Calculated properties

Task: estimate the PBEsol result for TiHfO4 (Cmmm) (+1.6% biaxial strain in the (001) plane).
Answer: calculated lowest direct band-gap energy E<sub>dir</sub> 2.216 eV

Task: estimate the SevenNet-l3i5 (machine-learned potential) result for Ga2Sn (P63/mmc).
Answer: formation enthalpy 0.06 eV/atom

Q: What does PBEsol give for MnSe (manganese(II) selenide) (P6<sub>3</sub>/mmc, No. 194) (remark: not the ground state)?
A: The DOS within ~0.2 eV of E<sub>F</sub> is 0.747 states/eV per atom, the average v<sub>F</sub> is 3.902 10⁵ m/s, the spin polarization around the Fermi energy is -4.87 % and the largest on-site spin moment is 3.652 μ_B.

Q: What does MEAM (force field) give for MnFeCo (Fmm2, No. 42)?
A: The Debye temperature from elastic constants is 390.2 K.

Q: What does PBE give for CuAlW<sub>2</sub>O<sub>8</sub> (P2, No. 3)?
A: The atomic volume is 10.7 Å³ per atom.

Q: What does PET-MAD-S 1.6 (machine-learned potential) give for PtNi<sub>3</sub>Ga<sub>4</sub> (R3, No. 146) ((0001) in-plane biaxial strain of +0.5%)?
A: The atomic volume is 13.1 Å³ per atom.

Task: estimate the LDA (VWN) result for bcc Fe (Im-3m).
Answer: net spin moment 2.08 μB per atom
Measurements on Fe (Im-3m) find a saturation moment per atom of 2.22 μB (ground state).

Task: estimate the GLLB-SC result for Rb<sub>2</sub>CaHfSe<sub>4</sub> (C2/m, No. 12) (+3.6% [100] uniaxial strain).
Answer: calculated energy gap 2.04 eV

Task: estimate the PBEsol result for rock-salt ScN (Fm-3m) (+3% biaxial strain in the (111) plane).
Answer: atomic volume 11.7 Å³ per atom
In the lab, unstrained ScN (Fm-3m) shows a volume of 10.94 Å³/atom (diffraction).

Task: estimate the PBE result for Ca<sub>2</sub>CrO<sub>2</sub>Cl<sub>2</sub> (I4/mmm, No. 139) (remark: not the ground state).
Answer: atomic volume 17.0 Å³ per atom

Q: What does PBEsol give for FeMnCdPb (P4mm, No. 99) (at 1.5 gigapascals)?
A: The net spin moment is 1.48 μB per atom.

Q: What does r2SCAN give for sylvanite AuAgTe<sub>4</sub> (+1.5% [010] uniaxial strain)?
A: The a-axis length is 8.969 Å, the b lattice parameter is 4.687 Å, the length of lattice vector c is 10.21 Å, the theoretical density is 7.598 g/cm^3, the ⟨d<sub>NN</sub>⟩ is 2.710 Å and the distance from tellurium to the closest atom in its first coordination shell is 2.686 Å.
In the lab, AuAgTe4 (P2/c) shows b = 4.478 Å (X-ray structure refinement, on the paper's own axes). In the lab, unstrained AuAgTe4 (sylvanite, P2/c) shows a density of 8.16 g/cm³ (from specific gravity).

Task: estimate the PBE result for Li<sub>2</sub>VNbO<sub>6</sub> (R3, No. 146) (remark: doubtful).
Answer: orientationally averaged effective hole mass (harmonic average) 2.908 m₀

Task: estimate the PBEsol result for an isolated sheet of PbGeS<sub>2</sub>Se<sub>2</sub> (remark: doubtful).
Answer: E<sub>vac</sub> − E<sub>F</sub> 5.65 eV

Task: estimate the CHGNet 0.3.0 (machine-learned potential) result for V4AlC3 MAX phase (P63/mmc) (+4.5% biaxial strain in the (0001) plane, other dimensions held).
Answer: strain energy 54.13 meV/atom and ⟨σ<sub>∥</sub>⟩ (tension positive) 17.07 GPa

Q: What does PET-OMat-S (machine-learned potential) give for Ti<sub>2</sub>AgCu (P4mm, No. 99) (under +1.12% shear between [001] and [100])?
A: The strain energy is 0.508 meV/atom and the stress in shear is 0.921 GPa.

Q: What does SevenNet-0 (machine-learned potential) give for NaIO2Br2 (Cmcm) (remark: doubtful: it relaxed to a cell whose proportions differ from the given one's by over 8%)?
A: The formation enthalpy is -0.73 eV/atom.

Q: What does PBEsol give for Sc<sub>2</sub>O<sub>3</sub> (scandia) (P-3m1, No. 164)?
A: The minimum optical phonon frequency ω<sub>min</sub> at the Γ point (imaginary modes negative) is 186.9 cm-1.

Task: estimate the PBE result for westerveldite (iron arsenide) (under +2.4% shear between [001] and [100]).
Answer: ⟨d<sub>NN</sub>⟩ 2.336 Å, distance from arsenic to the closest atom in its first coordination shell 2.317 Å and first-shell As bond distance (max.) 2.529 Å

Task: estimate the SevenNet-l3i5 (machine-learned potential) result for Mg<sub>4</sub>CI<sub>4</sub> (I4/mmm, No. 139) (remark: doubtful: it relaxed to a cell whose proportions differ from the given one's by over 8%).
Answer: atomic volume 24.3 Å³ per atom

Task: estimate the PET-OMAD-S (machine-learned potential) result for CaF<sub>2</sub> (calcium fluoride) (Pnnm, No. 58).
Answer: G<sub>Hill</sub> 24.14 GPa, VRH-averaged elastic modulus E 64.66 GPa, ν (Hill average) 0.340, aggregate compressional wave velocity V<sub>P</sub> 5.998 km s⁻¹, speed of sound (shear waves, polycrystal) 2.957 km s⁻¹ and Debye temperature from elastic constants 395.1 K
In experiments on CaF2 (Fm-3m), the Young's modulus is 103 GPa, the transverse speed of sound is 3.67 km/s (295.5 K, Hill average of single-crystal constants) and the Debye temperature is 474 K (representative value). In experiments on CaF2 (fluorite, Fm-3m), the shear modulus is 42.64 GPa (single crystal, 293 K, Hill average from single-crystal constants, ultrasonic pulse), the Poisson's ratio is 0.29 and the longitudinal speed of sound is 6.655 km/s (298 K, Hill average of single-crystal constants, pulse ultrasonic).

Q: What does r2SCAN give for Li<sub>2</sub>CrSe<sub>2</sub> (P-4m2, No. 115) (remark: without LO-TO splitting)?
A: The highest optical phonon frequency at Γ is 405 cm-1.

Task: estimate the PBEsol result for GeSi7 (R3).
Answer: atomic volume 18.4 Å³ per atom

Q: What does r2SCAN give for KAgO (I4/mmm)?
A: The atomic volume is 22.0 Å³ per atom.
Experimentally, it has a volume of 22.40 Å³/atom (diffraction).